Calculated properties

DFT-HSE06 run on CsTlIn2Te4 (I422) finished: calculated smallest direct band-gap energy Eg,dir = 2.28 eV
r2SCAN+rVV10 run on K3ErV2O8 (P-3m1) finished: modulus of rigidity = 31 GPa, E = 77 GPa
DFT-PBE run on CeIrPtB2 (Fdd2) finished: calculated density = 11.91 g/cc, energy relative to competing phases = 132 meV/atom, cohesive energy per atom = 6.57 eV atom⁻¹, DOS at the Fermi level = 0.99 per eV per atom
DFT-r2SCAN run on LiSrNiF6 (C2/c) (remark: the magnetic order is undecided) finished: magnetic moment = 0.11 μB/atom
DFT-r2SCAN run on Cu3ZnO4 (Pc) finished: magnetic moment = 0.12 μB/atom
DFT-r2SCAN run on LiGaF4 (C2221) finished: magnetic moment = 0.00 μB/atom
DFT-HSE06 run on Ru2P2SeS (P21) finished: calculated band-gap energy = 2.09 eV
DFT-r2SCAN run on Na4Mg(SCN)6 (P-31c) finished: V/N = 19.3 Å3/atom [experiment: volume = 19.66 Å³/atom (diffraction)]
DFT-r2SCAN run on Na4Cu3MnO10(O2) (P1) finished: V/N = 14.5 Å3/atom
DFT-HSE06 run on TaOF3 (Cmcm) finished: calculated band-gap energy = 4.85 eV
r2SCAN with independent particles and HSE06's gap run on RhOF (P42/m), gap: HSE06, wavelength: 589, thickness: 500 finished: high-frequency dielectric constant ε∞ in the independent-particle approximation = 7.72
r2SCAN+rVV10 run on Eu2H3S3Cl (Pm) finished: magnetic moment = 1.56 μB/atom
DFT-r2SCAN run on Lu2Sc3Cu5Ge5 (R3m) finished: magnetic moment = 0.00 μB/atom
DFT-r2SCAN run on BaCuSi2P3 (P21/m) finished: first-step O2 uptake by mass = 1.8 %
r2SCAN+rVV10 run on chalcostibite CuSbS2 finished: ΔHf = -0.33 eV atom⁻¹ [experiment: formation enthalpy = -119 kJ/mol, or -0.308 eV/atom (298 K, EMF)]
DFT-r2SCAN run on Rb3Ba2BiI4 (R-3m) finished: calculated smallest direct band-gap energy Eg,dir = 1.53 eV